At the DFT (PBEsol) level, fluorite-type CoSi2 [Fm-3m] (+1.5% uniaxial strain along [001], other dimensions held) (remark: without LO-TO splitting) shows a top optical phonon of 335 cm-1. When CdS (P63mc) at ambient pressure is measured, the band gap is 2.42 eV. According to HSE06@PBE, hexagonal CdS (at a pressure of 3 GPa) has a theoretical smallest direct gap of 2.227 eV. At the MACE-MPA-0 (machine-learned potential) level, NiSn$_2$ [P$\bar{3}$m1, #164] (remark: without LO-TO splitting) shows a top optical phonon of 193 cm-1. In experiments on CdSe (P63mc) at ambient pressure, the volume is 28.05 Å³/atom (diffraction). At the PET-OMat-S (machine-learned potential) level, zinc-blende CdSe [F$\bar{4}$3m, #216] (at a pressure of 1.5 GPa) shows a volume of 29.0 Å³/atom. At the PET-OMat-S (machine-learned potential) level, Y2ScGaN4 [R-3m] (remark: without LO-TO splitting) shows a top optical phonon of 592 cm-1. According to DFT (PBEsol), quartz (SiO$_2$) [P3$_1$21, #152] (under biaxial strain of +1% in the (0001) plane) has a strain normal to the (0001) plane of -0.118 %. As measured, SiC (phase not stated) at ambient pressure has an electron mass of 0.6 m_e (mean value). At the DFT (PBE) level, SiC [P3m1, #156] (at a pressure of 7.5 GPa) shows a mean electron mass of 0.35 m_e. In experiments on Cs2SnCl6 (Fm-3m), the highest zone-centre phonon is 308 cm⁻¹ (vacancy-ordered double perovskite, powder, Raman spectroscopy). At the DFT (PBEsol) level, vacancy-ordered double perovskite Cs2SnCl6 [Fm-3m] (remark: without LO-TO splitting) shows a top optical phonon of 292 cm-1. In the lab, Pt3Sn (Pm-3m) at ambient pressure shows a volume of 16.00 Å³/atom (diffraction). According to optB88-vdW, L12 Pt3Sn [Pm-3m] (at 9 GPa) has a volume of 16.4 Å³/atom. According to DFT (PBEsol), Y$_2$ZnCu [Fm$\bar{3}$m, #225] has a volume of 21.0 Å³/atom. At the DFT (PBEsol) level, GeC [R-3m] (+1.2% biaxial strain in the (0001) plane) shows a transverse speed of sound in a polycrystal of 4.798 km/s and an elastic Debye temperature of 676.4 K. According to DFT (PBE), ordered Ta$_{0.5}$Nb$_{0.5}$ [Pm$\bar{3}$m, #221] (remark: doubtful: it includes the strain energy of another functional's geometry) has an energy of mixing from Nb and Ta in the Im-3m structure of 0.480 meV/atom.